{"compound": "WSTe", "space_group": "Cm, monoclinic", "method": "BEEF-vdW", "theoretical max. energy gap near EF [eV]": 0.547, "theoretical energy of the lowest unoccupied state relative to the highest occupied state [eV]": 0.547}
{"compound": "monazite-type CaSeO4", "space_group": "P21/c", "system": "neutral Ca vacancy, 24-atom cell", "method": "B3LYP", "remark": "doubtful: a hybrid seldom loses a moment, so this one has probably kept a false state from its start", "theoretical max. energy gap near EF [eV]": 3.263, "theoretical energy of the lowest unoccupied state relative to the highest occupied state [eV]": 0.000, "total magnetization of the cell [μB]": 0.001, "maximum local spin moment [μB]": 0.546}
{"compound": "PbC2N2S2", "space_group": "C2/c, monoclinic", "system": "neutral N self-interstitial (N_{i}), 28-atom simulation cell", "method": "hybrid DFT (HSE06)", "theoretical max. energy gap near EF [eV]": 1.680, "theoretical energy of the lowest unoccupied state relative to the highest occupied state [eV]": 1.680, "total magnetization of the cell [μB]": 1, "maximum local spin moment [μB]": 0.212}
{"compound": "chalcopyrite CuInTe2", "system": "substitutional Cr on the In site (Cr_{In}), 1 in every 8 substituted", "method": "hybrid DFT (HSE06)", "theoretical max. energy gap near EF [eV]": 0.338, "total magnetization of the cell [μB]": 2.988, "maximum local spin moment [μB]": 3.704, "experiment": "undoped CuInTe2 (I-42d): band gap 0.98 eV"}
{"compound": "S", "space_group": "P32, trigonal", "system": "Mg substitutional (Mg_{S}) (site 1 of 2), 1 in every 27 substituted", "method": "DD-RSH-CAM", "theoretical max. energy gap near EF [eV]": 3.174, "theoretical energy of the lowest unoccupied state relative to the highest occupied state [eV]": 3.174, "experiment": "undoped S (Fddd): band gap 2.6 eV (300 K)"}
{"compound": "SnGe2STe2", "space_group": "P3m1, trigonal", "method": "hybrid DFT (HSE06)", "theoretical max. energy gap near EF [eV]": 0.792, "theoretical energy of the lowest unoccupied state relative to the highest occupied state [eV]": 0.792}
{"compound": "Mg2SnGeN4", "space_group": "Pmn21", "method": "r²SCANh", "theoretical max. energy gap near EF [eV]": 2.702, "theoretical energy of the lowest unoccupied state relative to the highest occupied state [eV]": 2.702}
{"compound": "Al3B5N5P3", "space_group": "P1, triclinic", "system": "neutral P vacancy (V_{P}) (next to 4 B), 32-atom simulation cell", "method": "rVV10", "theoretical max. energy gap near EF [eV]": 1.134, "theoretical energy of the lowest unoccupied state relative to the highest occupied state [eV]": 0.280}
{"compound": "Ba3ZnN2O", "space_group": "P4/mmm", "system": "As substituting for N, 1 in 8", "method": "hybrid DFT (HSE06)", "theoretical max. energy gap near EF [eV]": 1.653, "theoretical energy of the lowest unoccupied state relative to the highest occupied state [eV]": 1.653}
{"compound": "Bi2Si3O9", "space_group": "P63/m, hexagonal", "system": "substitutional Fe on the Si site (Fe_{Si}), 1 in every 6 substituted", "method": "HSEsol", "theoretical max. energy gap near EF [eV]": 1.825, "theoretical energy of the lowest unoccupied state relative to the highest occupied state [eV]": 1.504, "total magnetization of the cell [μB]": 4, "maximum local spin moment [μB]": 3.427}
{"compound": "Li3CuCl4", "space_group": "R3m, rhombohedral", "method": "RS-DDH", "theoretical max. energy gap near EF [eV]": 5.294, "theoretical energy of the lowest unoccupied state relative to the highest occupied state [eV]": 5.294}
{"compound": "CoSb2-type IrN2", "system": "substitutional P on the N site (P_{N}) (site 1 of 2), 1 in every 32 substituted", "method": "hybrid DFT (HSE06)", "theoretical max. energy gap near EF [eV]": 0.950, "theoretical energy of the lowest unoccupied state relative to the highest occupied state [eV]": 0.950}
{"compound": "InNbO4", "space_group": "P2/c, monoclinic", "system": "substitutional Ag on the Nb site (Ag_{Nb}), 1 in every 4 substituted", "method": "DD-r²SCANH", "remark": "doubtful", "theoretical max. energy gap near EF [eV]": 2.634}
{"compound": "BaRuO4", "space_group": "P21/c, monoclinic", "system": "substitutional F on the O site (F_{O}) (site 4 of 4), 1 in every 16 substituted", "method": "hybrid DFT (HSE06)", "theoretical max. energy gap near EF [eV]": 2.195, "theoretical energy of the lowest unoccupied state relative to the highest occupied state [eV]": 2.195, "total magnetization of the cell [μB]": 7, "maximum local spin moment [μB]": 0.943}
{"compound": "SrWO4", "space_group": "C2/c", "system": "Sc substituting for Sr, 1 in 4", "method": "hybrid DFT (HSE06)", "theoretical max. energy gap near EF [eV]": 3.610, "theoretical energy of the lowest unoccupied state relative to the highest occupied state [eV]": 0.999, "total magnetization of the cell [μB]": 1, "maximum local spin moment [μB]": 0.683}
{"compound": "KNbO₄Rb₂", "space_group": "I4̄2m", "system": "neutral rubidium on the potassium site, calculated in a cell of 32 atoms", "method": "r²SCAN+D3(BJ)", "theoretical max. energy gap near EF [eV]": 3.797, "theoretical energy of the lowest unoccupied state relative to the highest occupied state [eV]": 3.797}